1. VSi [Fm3̄m, No. 225]: DFT-LDA electronic DOS g(E_F) 0.967 states/eV per atom, ⟨v_F⟩ 3.637 10⁵ m/s, elastic stiffness c11 357.0 GPa, elastic stiffness c12 57.35 GPa, elastic stiffness c44 -4.51 GPa
2. Sr₂ZrVO₆ [P4/mmm, No. 123]: DFT (PBE) electronic DOS g(E_F) 0.261 states/eV per atom, spin polarization ratio near the Fermi energy 99.99 %, modulus of rigidity (Hill average) 93.12 GPa, Hill-averaged Young's modulus 234.6 GPa, elastic stiffness c11 290.7 GPa, elastic stiffness c12 112.6 GPa
3. rock-salt CdTe [Fm-3m], -0.5% biaxial strain in the (001) plane: DFT (PBE) (remark: doubtful) electronic DOS g(E_F) 0.519 states/eV per atom
4. GeBiGaSe₄ [I4̄m2, No. 119], under 3 GPa: DFT (PBE) electronic DOS g(E_F) 0.305 states/eV per atom
5. FeCo₂Ni₃ [C2/m, No. 12], under 10 GPa: DFT (PBEsol) electronic DOS g(E_F) 1.049 states/eV per atom, spin polarization ratio near the Fermi energy -69.38 %, highest spin moment of any atom 2.570 μB
6. T′-phase Nd₂CuO₄, biaxial ε_∥ = -1%, (001) plane: DFT (PBE) electronic DOS g(E_F) 1.627 states/eV per atom, spin polarization ratio near the Fermi energy 95.11 %, highest spin moment of any atom 2.779 μB, E(ε) − E(0) 3.198 meV atom⁻¹, ⟨σ_∥⟩ (tension positive) -3.859 GPa [experiment: unstrained Nd2CuO4 (I4/mmm): ordered moment 1.3 μB (for Nd, 0.4 K, neutron diffraction)]
7. FeNbSe₄ [Cm, No. 8], biaxial ε_∥ = -0.5%, (100) plane: PBE+rVV10L electronic DOS g(E_F) 0.335 states/eV per atom
8. cubic VO, with the lattice vectors of VN: DFT (PBE) electronic DOS g(E_F) 1.044 states/eV per atom, ⟨v_F⟩ 4.849 10⁵ m/s, highest spin moment of any atom 0.000 μB